CuAu-ordered CuGaS<sub>2</sub> by HSE06 => calculated direct band gap 1.74 eV, crystal density 4.34 g/cm³, energy above the convex hull of competing phases 12 meV atom⁻¹; vs expt.: CuGaS2 (chalcopyrite, I-42d): band gap 2.4 eV (300 K), density 4.35 g/cm³
Rh2Sn3S3 (R-3) by HSE06 => calculated direct band gap 1.08 eV
Ga2SiTe (I-42d) by HSE06 => calculated direct band gap 1.59 eV, calculated band gap in the presence of spin-orbit coupling 1.27 eV, crystal density 4.71 g/cm³, energy above the convex hull of competing phases 28 meV atom⁻¹
tetragonal Ru2Si3 (P-4c2) by HSE06 => calculated direct band gap 0.87 eV, calculated band gap in the presence of spin-orbit coupling 0.86 eV; vs expt.: band gap 0.44 eV (tetragonal (high-temperature), high-temperature phase, from resistivity, resistivity vs temperature), band gap 0.44 eV (high-temperature, thermal gap)
tetragonal PbSbO<sub>2</sub>Cl (I4mm, tetragonal) by HSE06+D3 => calculated direct band gap 3.09 eV, calculated band gap in the presence of spin-orbit coupling 2.56 eV, crystal density 7.43 g/cm³, energy above the convex hull of competing phases 62 meV atom⁻¹; vs expt.: PbSbO2Cl (nadorite, Cmcm): density 7.05 g/cm³ (single crystal, X-ray density)
monoclinic CaThNb<sub>2</sub>O<sub>8</sub> (C2, monoclinic) by HSE06 => calculated direct band gap 5.50 eV, calculated band gap in the presence of spin-orbit coupling 5.23 eV
orthorhombic Ba<sub>3</sub>ZrF<sub>10</sub> (Cmcm, orthorhombic) by HSE06 => calculated direct band gap 8.28 eV
BaAg2SiS4 (I222) by HSE06 => calculated direct band gap 2.25 eV, calculated band gap in the presence of spin-orbit coupling 1.94 eV; vs expt.: BaAg2SiS4 (I-42m): band gap 2.32 eV (powder, diffuse reflectance); BaAg2SiS4 (I-42m): smallest direct gap 2.7 eV (powder, diffuse reflectance)
orthorhombic Mg<sub>4</sub>Te<sub>3</sub>S (Pmm2, orthorhombic) by HSE06 => calculated direct band gap 2.73 eV, calculated band gap in the presence of spin-orbit coupling 2.55 eV
monoclinic Ag<sub>2</sub>TiO<sub>3</sub> (C2/c, monoclinic) by HSE06 => calculated direct band gap 2.57 eV
chalcopyrite-type ZnSiP<sub>2</sub> by r²SCAN => calculated direct band gap 1.55 eV; vs expt.: smallest direct gap 2.96 eV (chalcopyrite, 298 K, at Gamma)
Ba3SiO (Pnma) by HSE06 => calculated direct band gap 0.67 eV, calculated band gap in the presence of spin-orbit coupling 0.66 eV; vs expt.: band gap 0.62 eV (orthorhombic inverse perovskite, ceramic, 300 K, diffuse reflectance)
rhombohedral Y<sub>2</sub>(CN<sub>2</sub>)<sub>3</sub> (R-3c, rhombohedral) by HSE06 => calculated direct band gap 5.32 eV, calculated band gap in the presence of spin-orbit coupling 5.23 eV
CdTi2O5 (Cmcm) by HSE06 => calculated direct band gap 4.86 eV, calculated band gap in the presence of spin-orbit coupling 4.85 eV, crystal density 4.10 g/cm³, energy above the convex hull of competing phases 64 meV atom⁻¹
monoclinic Rb<sub>2</sub>TiCl<sub>4</sub>F<sub>2</sub> (C2/m, monoclinic) by r²SCANh => calculated direct band gap 3.36 eV, calculated band gap in the presence of spin-orbit coupling 3.31 eV, crystal density 2.84 g/cm³, energy above the convex hull of competing phases 10 meV atom⁻¹
CsNaGa2H8 (R-3) by HSE06 => calculated direct band gap 6.44 eV
rhombohedral Bi<sub>2</sub>Te<sub>2</sub>Se (R-3m, rhombohedral) by HSE06+D3 => calculated direct band gap 0.39 eV, crystal density 8.18 g/cm³, energy above the convex hull of competing phases -12 meV atom⁻¹; vs expt.: band gap 0.3 eV, density 7.5 g/cm³ (kawazulite)
HgCd2S3 (Cmc21) by HSE06 => calculated direct band gap 1.58 eV
tetragonal MgGa<sub>2</sub>Te<sub>4</sub> (I-4, tetragonal) by HSE06 => calculated direct band gap 2.44 eV
tetragonal Gd<sub>2</sub>O<sub>2</sub>Te (I4/mmm, tetragonal) by HSE06 => calculated direct band gap 2.33 eV
monoclinic Ga<sub>2</sub>Te<sub>3</sub> (Cc, monoclinic) by r²SCAN+rVV10 => calculated direct band gap 1.10 eV
monoclinic Ba<sub>3</sub>NF<sub>3</sub> (P2<sub>1</sub>/m, monoclinic) by HSE06 => calculated direct band gap 2.63 eV, calculated band gap in the presence of spin-orbit coupling 2.27 eV
hexagonal CaZnOS (P6<sub>3</sub>mc, hexagonal) by HSE06 => calculated direct band gap 3.96 eV, crystal density 3.65 g/cm³, energy above the convex hull of competing phases 3 meV atom⁻¹; vs expt.: band gap 4.27 eV (powder, diffuse reflectance), density 3.66 g/cm³ (hexagonal, calculated from lattice parameters)
tetragonal Ca<sub>4</sub>MnSe<sub>5</sub> (I-4, tetragonal) by HSE06 => calculated direct band gap 3.50 eV, calculated band gap in the presence of spin-orbit coupling 3.38 eV
BaTm2O4 (Cmcm) by HSE06 (remark: 4f levels left out) => calculated direct band gap 4.46 eV
Ca3Nb2O8 (R-3m) by r²SCANh => calculated direct band gap 5.72 eV, crystal density 3.86 g/cm³, energy above the convex hull of competing phases 122 meV atom⁻¹; vs expt.: Ca3Nb2O8 (phase not stated): density 4.23 g/cm³
BaCa2MgSi2O8 (P-3) by r²SCAN => calculated direct band gap 6.12 eV
SrY2O4 (Pnma) by HSE06 => calculated direct band gap 5.33 eV, calculated band gap in the presence of spin-orbit coupling 5.33 eV, crystal density 5.36 g/cm³, energy above the convex hull of competing phases 1 meV atom⁻¹; vs expt.: band gap 6.1 eV (vacuum-ultraviolet reflectance), density 5.28 g/cm³ (ceramic, 298 K, bulk density of sintered sample, 98.8% dense)
cubic Ba<sub>6</sub>ZrS<sub>8</sub> (Fm-3m, cubic) by HSE06 => calculated direct band gap 3.18 eV
orthorhombic Y<sub>2</sub>TiO<sub>5</sub> (Cmc2<sub>1</sub>, orthorhombic) by HSE06 => calculated direct band gap 5.13 eV
triclinic CeHf<sub>3</sub>O<sub>8</sub> (P-1, triclinic) by HSE06 => calculated direct band gap 4.08 eV, calculated band gap in the presence of spin-orbit coupling 3.97 eV, crystal density 9.10 g/cm³, energy above the convex hull of competing phases 53 meV atom⁻¹
monoclinic KTlSe (P2<sub>1</sub>/m, monoclinic) by HSE06 => calculated direct band gap 2.26 eV, crystal density 4.97 g/cm³, energy above the convex hull of competing phases -22 meV atom⁻¹